Computed values

## 2H-tungsten diselenide, under uniaxial strain of -3.6% in the [0001] direction
PBE+D3(BJ) results
volume: 19.3 Å³ per atom
expt.: unstrained WSe2 (P63/mmc): volume = 20.26 Å³/atom (diffraction)